Calculated properties

RbFeTe2 in C2/c, lattice fixed to that of KFeTe2
functional: HSE
magnetic moment: 0.00 Bohr magnetons per atom

ordered CrP0.5As0.5 in Pmn21
functional: LDA
remark: doubtful: it includes the strain energy of another functional's geometry
formation energy: -0.39 eV/atom

ordered MnSe0.5Te0.5 in R3m, ferromagnetic (0001) planes stacked antiferromagnetically
functional: GGA-PBE
magnetic moment: 0.00 Bohr magnetons per atom

PbSrSn2O6 in Fm-3m
functional: PW91
remark: doubtful
orientationally averaged effective hole mass (harmonic average): 1.202 m_e

Ti2NF2Cl in Pmmm
functional: GGA-PBEsol
formation energy: -2.37 eV/atom

lithium metatantalate (LiTaO3) in Cmcm
functional: GGA-PBEsol
mean atomic volume: 14.0 Å^3/atom
experimental value: LiTaO3 (R3c): volume 10.57 Å³/atom (293 K, diffraction)

YSc4GaN6 in Cm, +1% biaxial strain in the (100) plane, other dimensions held
functional: r²SCAN
average distance from each atom to its closest neighbor: 2.190 Å
shortest N–neighbor distance in the first coordination shell: 2.139 Å
longest N–neighbour distance in the first coordination sphere: 2.621 Å

beta-elemental tin in I41/amd, ε_[110] = -2.4%, uniaxial
functional: GGA-PBE
lattice constant a: 5.890 Å
c-axis lattice parameter: 3.244 Å
ρ_calc: 7.011 g/cm³
average distance from each atom to its closest neighbor: 3.055 Å
shortest Sn–neighbor distance in the first coordination shell: 3.055 Å
longest Sn–neighbour distance in the first coordination sphere: 3.244 Å
experimental value: unstrained Sn (white tin, tetragonal, I41/amd): a = 5.832, c = 3.181 Å; unstrained Sn (β (white), I41/amd): density 7290 kg/m³ (293 K)

ordered Sn1.5Ge0.5C in I-4m2
functional: PET-OMat-S (machine-learned potential)
elastic modulus C44: 53.72 GPa

Ge3Hf3N8 in P-6, -2% biaxial strain in the (0001) plane
functional: HSE
computed direct gap Eg,dir: 2.714 eV

TaMoSTe3 in P3m1, ε_[1-100] = -2.4%, uniaxial
functional: rev-vdW-DF2
⟨ε⊥⟩: 0.441 %

K3MnCu2F9 in P4/mmm
functional: r²SCAN
computed gap between occupied and unoccupied bands at the sampled k-points (may overestimate the band gap, reported as 0 below 0.1 eV): 0.00 eV

rutile tungsten(IV) oxide in P42/mnm
functional: LDA
near-Fermi-level density of states (DOS, window half-width ≈ 0.2 eV): 0.291 states/eV per atom

Ti4CN3 in C2/m
functional: r²SCAN
mean atomic volume: 9.7 Å^3/atom

α-aluminium trifluoride in R-3c
functional: LDA
remark: doubtful: it includes the strain energy of another functional's geometry
E − E(Pm-3m): -14.43 meV/atom

CsF in F-43m
functional: PET-OMat-S+D3(BJ) (machine-learned potential)
GH: 2.02 GPa
isotropic Young's modulus in the Voigt–Reuss–Hill (VRH) scheme: 5.82 GPa
energy relative to the rock-salt phase: 80.77 meV/atom
νH: 0.439
longitudinal sound velocity vl (polycrystalline): 2.298 km/s
polycrystalline shear wave velocity: 0.757 km/s
experimental value: CsF (Fm-3m): Poisson's ratio 0.318 (Voigt-Reuss-Hill average of Haussühl's measured elastic constants); CsF (NaCl structure, Fm-3m): shear modulus 9.61 GPa (polycrystal, 298 K, Voigt-Reuss-Hill average of single-crystal constants, from single-crystal elastic constants), Young's modulus 25.41 GPa (polycrystal, 298 K, Voigt-Reuss-Hill average of single-crystal constants, from single-crystal elastic constants)

boron monophosphide (BP), ultrathin sheet
functional: HSE06@PBE
ionization potential (IP): 5.34 eV

Mn2FeSi in Fm-3m
functional: GGA-PBE
remark: not the ground state
formation energy: -0.28 eV/atom

KCuH3 in I4/mcm, ε_[110] = -1.2%, uniaxial
functional: GGA-PBEsol
remark: doubtful: the cells may differ in a second way, such as a distortion that only some of them made, so their differences needn't come from the stated change; without LO-TO splitting
highest optical phonon frequency at Γ: 1508 cm^-1

Zn3As2O8 in C2/c
functional: MACE-MPA-0 (machine-learned potential)
formation energy: -1.52 eV/atom

Zn5S3Se2 in R3m
functional: MACE-MPA-0 (machine-learned potential)
mean atomic volume: 21.6 Å^3/atom

TaVO4 in P-421m, on the lattice of TaNbO4
functional: GGA-PBEsol
remark: doubtful
largest atomic spin magnetic moment: 1.725 Bohr magnetons

Tl3Br2I in P-6m2, +1% uniaxial strain along [0001]
functional: GGA-PBEsol
softest optical mode frequency at q = 0 (negative if unstable): 29.48 cm^-1
average high-frequency dielectric constant: 5.638
zero-frequency electronic refractive index (directional average): 2.374

Y3Ge6N11 in P4bm, biaxial ε∥ = +1%, (001) plane
functional: GGA-PBEsol
computed electronic band gap: 2.64 eV